KAuTeSe2 (C2/c) was studied in hybrid DFT (HSE06), where its calculated band gap Eg equals 1.1 eV.
Within hybrid DFT (HSE06), ZrAu4 (I4/m) (+2% (001) biaxial strain, out-of-plane dimension fixed) is found to have a calculated band gap Eg of 0.0 eV.
Within WC, Zr2CoRh (Cmmm) is found to have a calculated band gap Eg of 0.0 eV.
SnTaMoS6 (P3m1) (at 4.5 GPa) was studied in M06-SX, where its calculated band gap Eg equals 0.0 eV.
Li2BaGeO4 (I-42m) was studied in DFT (PBEsol), where its calculated band gap Eg equals 3.9 eV.
Ba2TiSnO6 (P4/mmm) (P4/mmm configuration, 67% heteroatomic pairs) was studied in revTPSS, where its calculated band gap Eg equals 2.7 eV.
Within DFT (PBEsol), wurtzite cadmium telluride (P6_3mc) is found to have a calculated band gap Eg of 0.7 eV. In the lab, CdTe (P63mc) shows a band gap of 1.47 eV (film, UV-Vis absorption).
Lu2ZnPtO6 (C2/m) was studied in hybrid DFT (HSE06), where its calculated band gap Eg equals 3.6 eV.
Mg2La3YO8 (Amm2) was studied in DD-RSH-CAM, where its calculated band gap Eg equals 5.0 eV.
Within DD-RSH-CAM, B2Br3I3 (P-6) (external pressure of 3 GPa) is found to have a calculated band gap Eg of 4.0 eV.
Within vdW-DF3-opt2, PbCdSnTe3 (P3m1) (+3.6% (0001) biaxial strain, out-of-plane dimension fixed) (remark: doubtful: the gap is so narrow that the bands may be crossed or inverted) is found to have a calculated band gap Eg of 0.1 eV.
NbNiSi3 (Cmmm) was studied in vdW-DF3-opt2, where its calculated band gap Eg equals 0.0 eV.
Within hybrid DFT (HSE06), bcc cobalt is found to have a calculated band gap Eg of 0.0 eV. In experiments on Co (P63/mmc), the band gap is 0 eV (a metal, no gap).
Within vdW-DF3-opt1, C4H3F2N (Pbca) (at 2 GPa) is found to have a calculated band gap Eg of 3.0 eV.
Within DFT (r2SCAN), Nb6CuAsP (P-6) (+1.2% (0001) biaxial strain) is found to have a calculated band gap Eg of 0.0 eV.
Within DFT (r2SCAN), Cs4TaV3N8 (P-4m2) (same cell size and shape as Cs4TaNb3N8) is found to have a calculated band gap Eg of 0.8 eV.
Within DFT (r2SCAN), Mg5TeSe4 (Immm) is found to have a calculated band gap Eg of 1.5 eV.
Within GAM, Cd3STe2 (P3m1) is found to have a calculated band gap Eg of 0.2 eV.
Fe2Au5Si (Pbam) was studied in hybrid DFT (HSE06) (remark: not the ground state), where its calculated band gap Eg equals 0.0 eV.
Cr5Ru3 (Cmmm) was studied in mTASK (remark: doubtful), where its calculated band gap Eg equals 0.0 eV. In the lab, Cr5Ru3 (phase not stated) shows a band gap of 0 eV (a metal, no gap).
Within GLLB-SC, GeS2 (I-42d) (+2% biaxial strain in the (100) plane) is found to have a calculated band gap Eg of 4.4 eV. Measurements on unstrained GeS2 (phase not stated) find a band gap of 3.4 eV.
krypton (P6_3/mmc) was studied in HSE06+D3, where its calculated band gap Eg equals 8.6 eV. Experiment gives Kr (solid) a band gap of 11.6 eV (between occupied and unoccupied single-particle bands).
Mo3Se4Te2 (P3m1) (external pressure of 3 GPa) was studied in DFT (LDA), where its calculated band gap Eg equals 0.5 eV.
α-boron (R-3m) (+1.6% (11-20) biaxial strain) was studied in hybrid DFT (HSE06), where its calculated band gap Eg equals 2.0 eV. When unstrained B (phase not stated) is measured, the band gap is 1.55 eV (298 K).
Sr2Cu2CdO2Se2 (I4/mmm) (same cell size and shape as Sr2Cu2ZnO2Se2) was studied in hybrid DFT (HSE06) (remark: doubtful), where its calculated band gap Eg equals 0.8 eV.
Within hybrid DFT (HSE06), rubidium monoxide (Fm-3m) (same cell size and shape as K2O) is found to have a calculated band gap Eg of 3.3 eV.
Within r2SCAN+D3(BJ), LuAsO3 (R3m) is found to have a calculated band gap Eg of 4.6 eV.
Within hybrid DFT (HSE06), monoclinic iron orthoniobate (P2/c) (-2% (001) biaxial strain) is found to have a calculated band gap Eg of 3.1 eV. Measurements on unstrained FeNbO4 (monoclinic, P2/c) find an optical gap of 2.04 eV (powder, diffuse reflectance).
PbHg3Te4 (R3m) was studied in hybrid DFT (HSE06), where its calculated band gap Eg equals 0.6 eV.
C10H4O2S4 (P-1) was studied in DD-r2SCANH, where its calculated band gap Eg equals 3.0 eV.
C15 LaOs2 was studied in DFT (r2SCAN), where its calculated band gap Eg equals 0.0 eV. Measurements on it find a band gap of 0 eV (C15, a metal, no gap).
Within hybrid DFT (HSE06), NaBaTiBiO6 (F-43m) (-1% (001) biaxial strain) (remark: doubtful: two programs disagree under PBEsol) is found to have a calculated band gap Eg of 2.5 eV.